1. (10-10)-oriented Pd<sub>3</sub>PtTe<sub>4</sub> surface (#164), 3.6-Å-thick slab: DFT (PBE) calculated VBM–CBM gap 0.00 eV
2. (100)-oriented β-Ga<sub>2</sub>O<sub>3</sub> surface (#12), 11.9-Å-thick slab: revPBE CBM depth below vacuum 4.56 eV [lab value: electron affinity 4 eV (single crystal, (100) face, photoemission spectroscopy)]
3. ScIn2AlGa2N6 (Cm): PET-OMat-S (machine-learned potential) bulk modulus K 145 GPa
4. β-tin Si (I41/amd), (001) surface, 4.6 Å film: DFT (PBEsol) nearest-neighbor distance averaged over all atoms 2.409 Å, film thickness (nucleus to nucleus) 2.761 Å, minimum nearest-neighbour distance 2.373 Å
5. GeIn<sub>2</sub>O<sub>7</sub>Si (#8): HSE06 hybrid DFT (remark: doubtful: it includes the strain energy of another functional's geometry) mixing energy relative to In<sub>2</sub>Si<sub>2</sub>O<sub>7</sub> and In<sub>2</sub>Ge<sub>2</sub>O<sub>7</sub> in the C2/m structure 6.436 meV/atom
6. In2Al3P2As3 (R3m), (11-20) surface, 4.1 Å film: DFT (PBE) surface energy per unit area 0.49 J/m²
7. (110)-oriented GeNiPtSi surface (#99), 7.0-Å-thick slab: PET-OMat-S (machine-learned potential) surface energy per unit area 0.69 J/m²
8. S<sub>2</sub>W (#194), atomically thin sheet, 3-layer stack: LDA (VWN) electron band mass 0.55 m₀
9. WMoSi4 (P4/mmm), (101) surface, 8.9 Å film: DFT (PBEsol) nearest-neighbor distance averaged over all atoms 2.541 Å, film thickness (nucleus to nucleus) 7.640 Å, minimum nearest-neighbour distance 2.513 Å
10. Ga<sub>2</sub>InO<sub>6</sub>Sc (#146): r2SCAN meta-GGA electron band mass 0.31 m₀
11. NiSSb (#198): DFT-LDA DOS within ~0.4 eV of E<sub>F</sub> 0.478 states/eV per atom
12. A15 SnTa<sub>3</sub>, niobium-for-tantalum substitution (Nb<sub>Ta</sub>), on 1 of 24 sublattice sites: DFT (PBE) substitution energy E<sub>sub</sub> -0.20 eV
13. Ca<sub>3</sub>Cu<sub>2</sub>O<sub>6</sub>Zn (#10): DFT (PBE) DOS within ~0.4 eV of E<sub>F</sub> 0.147 states/eV per atom
14. PbCdSnTe3 (P3m1), neutral Pb interstitial, 24-atom cell: rev-vdW-DF2 DOS within ~0.4 eV of E<sub>F</sub> 0.256 states/eV per atom
15. cubic BaCl<sub>2</sub> (#225): PET-OMAD-S (machine-learned potential) volume 31.7 A^3/atom [lab value: volume 32.95 Å³/atom (diffraction)]
16. (100)-oriented Bi<sub>2</sub>Se<sub>3</sub> surface (#62), 17.5-Å-thick slab: DFT (PBEsol) surface energy per unit area 0.15 J/m²